Compound; Space group; System; Theory; Remark; Computed band gap E_g [eV]; lab value
LuH3O3; P6_3; -; GGA-PBEsol; -; 3.79; -
ZrSiO4; P4/nbm; -; GW (G₀W₀@PBE); -; 5.11; ZrSiO4 (I41/amd): band gap = 7.1 eV (estimate from synchrotron-excited luminescence spectra)
Cs4PbSnSe6; Cm; +3% biaxial strain in the (001) plane, other dimensions held; HSE06@PBE; -; 1.91; -
Sr2GeVO6; P-3m1; -; r²SCAN+rVV10; -; 0.33; -
TeO3; R-3c; -3% biaxial strain in the (0001) plane; GGA-PBE; -; 1.30; unstrained TeO3 (VF3-type rhombohedral (phase I, beta-TeO3), R-3c): band gap = 3.25 eV (powder)
KYF4; R-3m; sheared by +1.5% between the [0001] and [1-100] axes; LDA; -; 7.25; -
wurtzite ZnSe; P6_3mc; under biaxial strain of +3% in the (0001) plane; GW (G₀W₀@PBE); -; 2.16; unstrained ZnSe (wurtzite, P63mc): band gap = 2.79 eV (300 K, direct, light polarized normal to c, photoconductivity)
SrAl2HfO6; P4/mmm; at 6 gigapascals; HSE06@PBE; -; 3.94; -
ordered Ga0.25Sc0.75N; P-43m; -; HSE; -; 3.23; -
PbIn2O4; Ama2; -; GGA-PBE; -; 2.44; -
1T-TiSe2; -; under biaxial strain of -1% in the (0001) plane; r²SCAN; -; 0.00; unstrained TiSe2 (1T, normal state (1x1x1), P-3m1): band gap = 0.08 eV (300 K, ARPES)
MoSiC2; P3m1; at 8 GPa; GGA-PBEsol; -; 0.00; -
CuGaS2; P3m1; -4.5% biaxial strain in the (0001) plane; LDA; -; 0.00; unstrained CuGaS2 (chalcopyrite, I-42d): band gap = 2.48 eV (polycrystal, 300 K, direct, photoacoustic spectroscopy)
ordered Al0.25In0.75As; P-43m; -; HSE; -; 1.10; -
GaAl3O6; R3; +1.5% shear strain between [11-20] and [1-100]; HSE06@PBE; doubtful: the step to a band edge, which was taken from another method's bands, may not hold here; 6.65; GaAl3O6 (alloy, R-3c): band gap = 7.88 eV (film, XPS energy-loss onset)
SiO2; Ima2; (001) plane strained biaxially by +1.5%, remaining dimensions unchanged; revPBE+D3; doubtful: it relaxed to a cell whose proportions differ from the given one's by over 8%; 6.16; unstrained SiO2 (P3221): optical gap = 9.65 eV (low-loss EELS onset)